Computed values

Compound; Space group; Functional; Result; observed
orthorhombic Y2Se3Br; Immm, orthorhombic; rev-vdW-DF2; energy above the lowest-energy combination of other phases 43 meV per atom; -
hexagonal BaAl5; P6/mmm, hexagonal; linear response in PBEsol; dimensionless e-ph coupling constant 0.47; -
orthorhombic LiBO2 (lithium metaborate); Pca21, orthorhombic; DFT-r2SCAN; calculated band gap 8.8 eV; LiBO2 (P21/c): optical gap 7.56 eV (vacuum-UV transmission cutoff)
rhombohedral Li4Pt3Si; R32, rhombohedral; r2SCAN+rVV10; "ωp (maximum over directions) 3.11 eV; plasma frequency spread Δωp (max − min) 0.00 eV"; -
tetragonal CsMnAs; P4/nmm, tetragonal; r2SCAN+rVV10; V/N 28 A^3/atom; -
monoclinic Pb2SiO4 (lead orthosilicate); Cm, monoclinic; DFT-r2SCAN; "density ρ 6.12 g/cm³; energy above the lowest-energy combination of other phases 65 meV per atom"; Pb2SiO4 (phase not stated): density 7.6 g/cm³
rhombohedral CsClF2; R-3m, rhombohedral; DFT-HSE06; V/N 23 A^3/atom; -
cubic SrMgHg2; Fm-3m, cubic; DFT-PBEsol; enthalpy of formation -0.5 eV/atom; -
BeGeN2; Pna21; DFT-HSE06; calculated band gap 5.1 eV; BeGeN2 (Pmc21): band gap 4.9 eV (powder, diffuse reflectance)
monoclinic RbLaPdO3; C2/m, monoclinic; DFT-r2SCAN; V/N 17 A^3/atom; -
monoclinic NbMoO5(OH); P21, monoclinic; DD-r2SCANH with spin-orbit coupling; offset of the lowest direct gap above the band gap computed with DD-r²SCANH 0.00 eV; -
AuCu3-type YPd3; -; DFT-r2SCAN; "plasma energy (minimum over polarisation directions) 4.73 eV; α_sol (flat surface) 51 %; −ε1/ε2 at 633 nm 0.00; reflectivity at 633 nm 43 %; luminous transmittance in daylight (10 nm film) 21 %; reflectance contrast between polarisations at 633 nm 0 points"; -